Computed values

crystal  symmetry  experimental value  method  remark  result
ScY2InO6  R3  -  MACE-MPA-0 (machine-learned potential)  -  polycrystalline shear modulus in the Voigt-Reuss-Hill approximation 62.76 GPa; Hill Young's modulus E_H 164.4 GPa; single-crystal elastic constant C11 256.9 GPa; single-crystal elastic constant C12 132.7 GPa; single-crystal elastic constant C13 90.02 GPa; single-crystal elastic constant C33 186.2 GPa
zinc-blende indium antimonide  F-43m  shear modulus 24.2 GPa (zincblende, isotropic polycrystal average), Young's modulus 61.9 GPa (zincblende, isotropic polycrystal average), C11 67.2 GPa (ZnS type, single crystal, adiabatic), C12 36.7 GPa (zincblende, 298 K), C44 30.2 GPa (single crystal, 300 K), Poisson's ratio 0.298 (isotropic average of measured elastic constants)  PBEsol  doubtful  polycrystalline shear modulus in the Voigt-Reuss-Hill approximation 20.10 GPa; Hill Young's modulus E_H 52.33 GPa; single-crystal elastic constant C11 61.86 GPa; single-crystal elastic constant C12 35.08 GPa; single-crystal elastic constant C44 26.38 GPa; Poisson's ratio from the Hill-averaged bulk and shear moduli 0.302